DFT results

According to HSE06@PBE, the (11-20) surface of Na3Li3Sb2 (P3m1) (12.7 Å film) has a theoretical E<sub>g</sub>^dir of 1.361 eV.

According to DFT (PBE), a (001) film of Pd (about 10 Å thick, with Co for the outermost Pd) has a net magnetization of 1.02 μ_B/atom.

At the DFT (r2SCAN) level, the (110) surface of iridium oxide (P4<sub>2</sub>/mnm, #136) (6.4 Å thick) shows a density of states within about 0.2 eV of the Fermi energy of 0.572 states/eV per atom.

At the DFT (PBE) level, LaIrGe<sub>3</sub> (I4mm, #107) shows a lattice constant a of 4.474 Å and a lattice parameter c of 10.17 Å. Experimentally, it has a = 4.434 Å (single crystal, 300 K, single-crystal X-ray diffraction).

According to PET-MAD-S 1.6+D3(BJ) (machine-learned potential), In2TeSe (P3m1) has a lowest ω<sub>opt</sub>(Γ) (< 0 if imaginary) of 18.88 cm⁻¹.

At the DFT (PBEsol) level, the (11-20) surface of FeCo<sub>2</sub> (P-6m2, #187) (6.1 Å thick) shows a theoretical energy gap of 0.00 eV.

At the DFT-LDA level, Na (P63/mmc) shows a ρλ product along [001] of 13.86 10⁻¹⁶ Ω m².

According to PET-OMat-S (machine-learned potential), the (10-10) surface of WCu<sub>5</sub> (P6<sub>3</sub>22, #182) (3.9 Å thick) has a γ<sub>surf</sub> of 1.83 J m⁻².

At the DFT (PBE) level, indium on the germanium site (In<sub>Ge</sub>) in ordered Ge<sub>0.5</sub>Si<sub>0.5</sub>C (P-4m2, #115) (1 out of 8) shows a lattice constant a of 3.200 Å, a lattice parameter c of 4.546 Å, an avg. dopant–NN distance (4 neighbors) of 2.164 Å and a volume change per atom of 2.036 %.

According to DFT (PBE), YLuTa2O8 (P2) (remark: doubtful) has a unit-cell parameter b of 5.582 Å and an average bond length from Y to its 8 closest atoms of 2.406 Å.

At the DFT (PBEsol) level, ordered Zr<sub>0.5</sub>Ti<sub>0.5</sub>N (C2/m, #12) shows a volume of 10.6 Å^3/atom.

According to DFT (PBE), the (110) surface of Hf<sub>2</sub>Ta<sub>3</sub> (C2/m, #12) (8.8 Å thick) has a work function φ of 4.02 eV.

At the DFT (PBE) level, the (110) surface of zinc-blende GaN (F-43m) (4.8 Å film) shows an EA of 4.35 eV. As measured, GaN (P63mc) has an electron affinity of 4.11 eV.

At the PBE+D3(BJ) level, the (11-20) surface of Li5Al4 (P-3m1) (6.7 Å film) (remark: doubtful: it includes the strain energy of another functional's geometry) shows a γ<sub>surf</sub> of 1.13 J m⁻².

At the DFT (PBEsol) level, boron on the carbon site (B<sub>C</sub>) (site 2 of 6) in ZrSiC<sub>2</sub> (P3m1, #156) (1 out of 24) (remark: doubtful: the moment doesn't fit the electron count, so bands are partly filled on this k-mesh) shows a total magnetic moment per cell of 0.750 Bohr magnetons and a maximum spin magnetic moment on a single atom of 0.127 Bohr magnetons.

According to SevenNet-0 (machine-learned potential), cubic perovskite yttrium orthoaluminate has a volume of 10.3 Å^3/atom. Experiment gives YAlO3 (P63/mmc) a volume of 12.34 Å³/atom (diffraction).